Simulation summary

RaPdZn [P6̄m2] by r²SCAN => atomic volume 28.1 Å3/atom
BiAsO₄(100) surface [I4₁/amd] by r2SCAN+D4 => ionisation energy 7.61 eV
CsPaO₃ [Cmmm] by HSE06 => theoretical smallest valence-to-conduction band separation at the same k-point 5.00 eV
RaUO₄ [R3̄m] by r2SCAN+rVV10 => atomic volume 15.4 Å3/atom
Ba₂PtAg [Pmmn] by r²SCAN => atomic volume 32.7 Å3/atom
Br|Si6|Br at −1% strain with 5×10¹² holes per cm² by VASP (PBE, rigid bands) => electric-field-induced change in E_g -135 meV, gate bias voltage -0.962 V, CET 1.70 nm
Na₂LaPt₂ [P3̄m1] by r2SCAN+rVV10 => ΔH_f -0.49 eV atom⁻¹
CaLaNi4 [P63mc] by r²SCAN => density ρ 7.27 g cm⁻³, energy relative to competing phases 44 meV atom⁻¹, crystal binding energy relative to isolated atoms 4.27 eV atom⁻¹, DOS at the Fermi level 1.01 per eV per atom
TiN-gated GaN with a 10-monolayer nitride barrier (layer sequence 8×Al, 2×Ga) and In in channel monolayer 2 at strain ε = −1% by our DFT code (LDA) (remark: planes in order from the GaN) => n_s 15.7 10¹²/cm², average barrier height 2.02 eV, buckling of the flattest nitride plane 0.56 Å, depth of the channel electron gas 3.49 Å, intersubband energy separation ΔE 0.932 eV
GaN, doped with 10^17 cm⁻³ Zn, grown at 1150 °C with anion share 1 by our DFT code (r2SCAN) => Fermi level E_F at T = 300 K 0.225 eV
PbSnO3 [R-3] by r2SCAN+rVV10 => atomic volume 16.4 Å3/atom [experiment: PbSnO3 (Fd-3m): volume 15.39 Å³/atom (diffraction)]
250 nm layer of Ga₁₈In₁₈N₃₆ (doping concentration 1E18/cm³) with calcium impurities by drift-diffusion with HSE06 capture coefficients and PBE+U band edges corrected to HSE06 => Voc 1.21 V
La₃CuGeS₇(0001) surface [P6₃] by r²SCAN (remark: may be polar) => surface energy per unit area 0.77 J/m²
ScPdSb [P4/nmm] by r2SCAN+rVV10 => magnetic moment 0.00 μ_B/atom
cubic BaF₂(111) surface [Fm3̄m] by r²SCAN => ionisation energy 7.62 eV
TbW₂Si₂C [P4/mmm] by PBEsol => ΔH_f -0.42 eV atom⁻¹
10^16.7 cm⁻³ Li-doped ZnTe from growth at 420 °C and anion share 0.6 by our DFT code (r2SCAN) (remark: an upper limit) => log10 of the number of compensating elementary charges per cm³ 12
GdRu₂SiC [Cmcm] by r²SCAN => maximum magnetic moment on an individual atom 6.99 μB, magnetic polarization J 0.00 T, abs((N_↑ − N_↓)/(N_↑ + N_↓)) at E_F 0.0 %, energy change from FM to the most stable non-FM ordering -5 meV per magnetic atom
YSnSbO₆ [P3̄1c] by r²SCAN => atomic volume 13.1 Å3/atom
Ru: the Ru(0001) surface with 4 N added, structure 89cac3 by r²SCAN => ΔE vs. initial structure -2.15 eV
Ru(0001)-supported Pd₃Au by our DFT code (PBE) => d-band centre (ε_d) -2.32 eV, lowest second-layer exchange energy 1.39 eV, OH scaling-relation residual -0.03 eV, overpotential η of oxygen reduction 0.770 V, overpotential for HER 0.15 V
Na₃ScBr₆ [R3] by r2SCAN+rVV10 => density ρ 3.48 g cm⁻³, energy relative to competing phases 18 meV atom⁻¹, crystal binding energy relative to isolated atoms 3.49 eV atom⁻¹
Pt(111)-supported Pt₃Sn with an applied strain of −2% at 110 °C by VASP (RPBE) => d-band centre (ε_d) -2.14 eV, lowest second-layer exchange energy 0.38 eV, adsorbate–substrate stretch frequency of on-top CO 487 cm^-1, desorption temperature T_des 339 K, θ(CO) 0.25 ML
SmBe₂Si₂ [I4/mmm] by r²SCAN => ΔH_f -0.35 eV atom⁻¹
Rb₂Al₂Si₃O₁₀ [Fdd2] by r²SCAN => ΔH_f -3.02 eV atom⁻¹
Ge: germanium with 4 O and 1 Sn added, and 1 Ge removed, structure 5e731b by our DFT code (PBEsol) => ΔE vs. initial structure -1.09 eV
ScOI(001) surface [P4/nmm] by r2SCAN+rVV10 => IE (semilocal DFT) 6.08 eV, CBM depth below vacuum (semi-local functional) 3.74 eV
CaThAsI3 [P21/m], (102) surface by r2SCAN+rVV10 (remark: perhaps lowered by a distortion) => surface energy per unit area 0.20 J/m²
RhSbF₈(001) surface [C2/m] by r2SCAN+rVV10 => ionisation energy 7.99 eV
Rh on Ir(111) at 110 °C and 100 Pa with −0.3% applied strain by RPBE (remark: counted from water less hydrogen) => energy of O(ads) 0.69 eV
10^17 cm⁻³ Sn-doped GaAs from growth at 800 °C and anion share 0.5 by our DFT code (r2SCAN) (remark: in holes, at the solubility limit) => log10 of the doping limit in cm⁻³ 4.352
CN|Si2Ge1|H at +1% strain with 6×10¹² electrons per cm² by VASP (PBE, rigid bands) => electric-field-induced change in E_g -92 meV, gate bias voltage -2.77 V, CET 1.86 nm